Computed values

| compound | symmetry | system | method | remark | result | lab value |
|---|---|---|---|---|---|---|
| Ru4Co2CuNiAl4 | C2/m | - | DFT-PBE | - | density of states within about 0.4 eV of the Fermi level 0.938 states/eV per atom; spin polarisation near the Fermi level -14.81 %; largest spin moment on one atom 0.961 μB; energy of mixing from Ru2CoCuAl2 and Ru2CoNiAl2 in the Cmmm structure 0.488 meV/atom | - |
| PdAg3 (11-20) | P-6m2 | 4.2 Å film | DFT-PBE | doubtful | density of states within about 0.2 eV of the Fermi level 0.498 states/eV per atom | - |
| BaPb (010) | Cmcm | 6.5 Å film | PW91 | doubtful: it includes the strain energy of another functional's geometry | surface energy 0.3 J/m2 | - |
| YZrCl2 | R3m | two-dimensional structure, 1 layer | DFT (LDA) | - | cleavage energy 0.2 J/m2 | - |
| rhombohedral WS2 | - | Cr substitutional on W, 1 in 16 | PBE+D3(BJ) | doubtful | lattice constant a 3.150 Å; lattice constant c 18.10 Å; mean distance from the doped site to its 6 nearest neighbours 2.321 Å; change in volume per atom -0.582 % | - |
| ordered In0.625Ga0.375N | P-4 | - | PBE+D3(BJ) | doubtful: it includes the strain energy of another functional's geometry | formation energy -0.1 eV/atom | - |
| VNbSe2S2 | P3m1 | Br substitutional on Se (next to 3 Nb), 1 in 8 | rev-vdW-DF2 | - | density of states within about 0.4 eV of the Fermi level 0.647 states/eV per atom; spin polarisation near the Fermi level 14.67 %; largest spin moment on one atom 0.788 μB | - |
| α-FeF3 | - | - | DFT-PBEsol | not the ground state; doubtful | largest spin moment on one atom 4.178 μB | ordered moment 4.45 μB (rhombohedral, for Fe, neutron diffraction) |
| HfGeTe4 | Cmc21 | (110) surface, 3.8 Å film | DFT-PBE | - | calculated band gap 1.3 eV | bulk HfGeTe4 (Cmc21): band gap 0.6 eV (UV-vis-NIR absorption) |
| C11b NbSi2 | I4/mmm | (100) surface, 8.2 Å film | DFT-PBEsol | - | density of states within about 0.2 eV of the Fermi level 0.534 states/eV per atom | - |
| CsCNS | - | thin (100)-oriented layer, about 8 Å thick, with Te for the outermost S | SCAN | - | electron affinity 1.3 eV | - |
| PtNi2CuAl6 | P3m1 | Cd substituting for Al (next to 6 Ni), 1 in 18 | DFT-PBEsol | - | density of states within about 0.4 eV of the Fermi level 0.256 states/eV per atom | - |